First-principles data

orthorhombic GeSi₇ (space group Amm2), +1% biaxial strain parallel to (100) | PBEsol | calculated smallest direct gap 0.426 eV
trigonal Ge₂InSbTe₅ (space group P3̄m1), P3̄m1 ordering, 0% unlike pairs | SevenNet-0 (machine-learned potential) (remark: doubtful: it includes the strain energy of another functional's geometry) | formation energy -0.17 eV/atom
monoclinic GeSi₂N₄ (space group Pm), +0.5% biaxial strain parallel to (100) | PBEsol | volume 11.3 Å³/atom
tetragonal La₂GaScO₆ (space group P4/mmm) | PBE | formation energy -3.13 eV/atom
W2Mo2S7Se (space group Pm), -0.5% biaxial strain in the (001) plane | GFN1-xTB (tight binding) | hole mass (harmonic mean over directions) 0.825 m_e | energy relative to the unstrained cell 0.565 meV/atom | mean in-plane stress, positive in tension -1.054 GPa
beta-Ge3N4 (space group P63/m), -0.8% uniaxial strain along [0001] | PBE | energy relative to the unstrained cell 0.897 meV/atom | uniaxial stress, positive in tension -2.879 GPa
orthorhombic SiC₃ (space group Pmm2) | PBE+D3(BJ) | density of states within about 0.2 eV of the Fermi level 0.054 states/eV per atom
Zn3SeTe2 (space group I-4m2), -1.2% uniaxial strain along [001] | LDA | electron effective mass 0.08 m_e
monoclinic InGaAlAs₃ (space group Cm), +0.5% uniaxial strain parallel to [001] | HSE06@PBE | calculated smallest direct gap 1.262 eV
Sb2TiScO6 (space group I4/m), at 12 GPa | LDA | lattice constant a 5.317 Å | lattice constant c 7.873 Å | density 6.451 g/cm³ | mean distance to the nearest neighbour 2.014 Å | mean distance from the Sc site to its 6 nearest neighbours 2.025 Å
CoCuMo2 (space group P4/mmm), on the lattice of CoCuAl2 | PBEsol | mean distance to the nearest neighbour 2.492 Å | mean distance from the Mo site to its 13 nearest neighbours 2.639 Å
trigonal ScInN₂ (space group P3m1) | HSEsol | calculated smallest direct gap 2.298 eV
orthorhombic MgZn₄SeTe₄ (space group Imm2), -1.2% uniaxial strain parallel to [001] | PBE | volume 29.1 Å³/atom
trigonal CdMg₂Se₃ (space group P3̄m1) | PET-OMat-S (machine-learned potential) (remark: without LO-TO splitting) | highest zone-center phonon 301 cm-1
tetragonal strontium zirconium oxide, -2% uniaxial strain parallel to [110] | PBE | calculated smallest direct gap 3.663 eV
hexagonal niobium monophosphide (space group P6̄m2), cell parameters taken from MoP | PBEsol | density of states within about 0.2 eV of the Fermi level 0.287 states/eV per atom | mean Fermi velocity 3.740 10⁵ m/s
GeSe, sheet, +3% biaxial strain in its plane | PBEsol | energy relative to the unstrained cell 13.31 meV/atom | mean in-plane stress, positive in tension 1.652 N/m
CsCNS (space group Pnma), +1.2% shear strain between [010] and [001] | PBEsol | electron effective mass 0.88 m_e
trigonal platinum disulphide (space group P3̄m1), (0001) biaxial strain, ε_∥ = +1.6%, ε_⊥ = 0 | GFN1-xTB (tight binding) (remark: without LO-TO splitting) | highest zone-center phonon 274 cm-1 [measured: PtS2 (P-3m1): highest zone-centre phonon 343 cm⁻¹ (film, Raman)]
orthorhombic CoPt₃Si₈ (space group Cmmm), cell parameters taken from CoNi₃Si₈ | PBE | mean distance to the nearest neighbour 2.272 Å | mean distance from the Pt site to its 8 nearest neighbours 2.377 Å
trigonal WVS₃Se (space group P3m1), +1% uniaxial strain parallel to [112̄0] | HSE03 | largest spin moment on one atom 1.004 μB
hexagonal Zr₆PtGa₂ (space group P6̄2m) | revPBE (remark: doubtful: it includes the strain energy of another functional's geometry) | formation energy -0.55 eV/atom
monoclinic AlB₂N₃ (space group Cc) | PET-OMat-S (machine-learned potential) | volume 9.1 Å³/atom
21R-carborundum (space group R3m), -1% uniaxial strain parallel to [11̄00] | MACE-MPA-0 (machine-learned potential) | energy relative to the unstrained cell 1.334 meV/atom | uniaxial stress, positive in tension -4.035 GPa
Ag3Cu3Sn2 (space group Pm), -1% uniaxial strain along [001] | PBEsol | volume 16.0 Å³/atom
In₃AlGa₂Se₆, isolated sheet, biaxial in-plane strain ε = +1.2% | HSE06@PBE | calculated band gap 2.33 eV
half-Heusler LiMgBi | LDA (remark: without LO-TO splitting) | highest zone-center phonon 266 cm-1
orthorhombic GeSiO₄ (space group Cmmm) | PBEsol | calculated band gap 2.66 eV
tetragonal HfSn₃O₈ (space group I4̄2m) | optB88-vdW (remark: doubtful) | hole mass (harmonic mean over directions) 1.737 m_e
rutile SnO2 (space group P42/mnm), -1.5% uniaxial strain along [001] | SevenNet-0 (machine-learned potential) | volume 12.6 Å³/atom [measured: unstrained SnO2 (P42/mnm): volume 11.91 Å³/atom (diffraction)]
hexagonal Mo₂NbN₃ (space group P6̄) | WC | calculated band gap 0.00 eV
platinum ditelluride, isolated sheet | PBEsol | lowest optical phonon at the zone centre (negative if imaginary) 131.7 cm⁻¹